With DFT (LDA), we obtain for rhombohedral Cs2In2Br3F3 in R3m (+3.6% (0001) biaxial strain) an electron effective mass m* of 0.68 m0. With DFT-PBE, we obtain for tetragonal Zr3Nb3C2N4 in P4mm an E_f of -1.25 eV atom⁻¹. When YSb (Fm-3m) is measured, the volume is 29.28 Å³/atom (diffraction). Calculations on rock-salt YSb in Fm-3m with DFT-r2SCAN yield a mean atomic volume of 29.9 Å3/atom. When SbNbO4 (Pna21) is measured, the band gap is 3.1 eV (powder). Calculations on orthorhombic SbNbO4 in Cmmm with DFT-HSE06 yield a theoretical lowest direct band-gap energy E_dir of 1.222 eV. With DFT-PBE, we obtain for rhombohedral intermetallic PdNi in R-3m (ε_[11-20] = -1.5%, uniaxial) a mean atomic volume of 13.3 Å3/atom. With PBE+D3(BJ), we obtain for hexagonal ordered In0.5Ga0.5S in P63mc a direction-averaged hole mass mh (harmonic mean) of 0.317 m0. Calculations on trigonal cesium gold sulfide Cs4Au6S5 in P31m (ε_[0001] = +0.5%, uniaxial) with DFT-r2SCAN (remark: without LO-TO splitting) yield a highest Γ-point phonon frequency of 350 cm-1. With DFT-PBE, we obtain for monoclinic ordered SnS0.25Se0.25Te0.5 in C2/m a density of 5.937 g/cm^3, a mean NN distance of 3.028 Å, an a-axis length of 14.44 Å, a b of 4.372 Å, a unit cell dimension c of 7.567 Å and a conventional unit cell angle β of 100.0 °. Calculations on hexagonal perovskite rubidium nickel trichloride with PBE+U yield a magnetic moment per atom of 0.40 μB per atom. With DFT-PBEsol, we obtain for monoclinic yttrium oxyorthogermanate in C2/c a shortest Y–neighbor distance in the first coordination shell of 2.190 Å and a longest Y–neighbour distance in the first coordination sphere of 2.613 Å. With WC, we obtain for TiTaC in R3m a density of states within about 0.2 eV of the Fermi energy of 0.673 states/eV per atom and a ⟨vF⟩ of 3.593 10⁵ m/s. Calculations on monoclinic B3Al2Sb5 in C2 with DFT-PBE yield a minimum optical phonon frequency ω_min at the Γ point (imaginary modes negative) of 92.73 cm-1, an average high-frequency dielectric constant of 13.77 and a n_avg (long-wavelength limit, mean over directions) of 3.710.